We ran r²SCAN+D3(BJ) on cubic inverse perovskite Sr<sub>3</sub>SiO and found that its volume is 25 Å³ per atom. Experimentally, Sr3SiO (Pnma) has a volume of 25.54 Å³/atom (diffraction). When rhombohedral VCu<sub>3</sub>S<sub>3</sub>Se [R3m] (under uniaxial strain of +0.75% in the [11-20] direction) is calculated with HSE, the volume is 21 Å³ per atom. We ran PET-OMAD-S (machine-learned potential) on monoclinic CdN<sub>6</sub> [C2] and found that its volume is 15 Å³ per atom. We ran HSE12s+SOC on rhombohedral CuIr<sub>2</sub>Ba [R3m] (-2.4% equibiaxial strain in (0001)) and found that its volume is 22 Å³ per atom. We ran r²SCAN on orthorhombic InCs<sub>2</sub>P [Amm2] and found that its volume is 42 Å³ per atom. We ran SG4 on Hf3ZrCN3 [Pm-3m] and found that its volume is 12 Å³ per atom. When monoclinic PbSnGe<sub>10</sub> [Cm] is calculated with MACE-MPA-0 (machine-learned potential), the volume is 26 Å³ per atom. We ran GFN1-xTB (tight binding) on rhombohedral ordered In<sub>0.75</sub>Al<sub>0.25</sub>P<sub>0.75</sub>Sb<sub>0.25</sub> [R3m] and found that its volume is 26 Å³ per atom.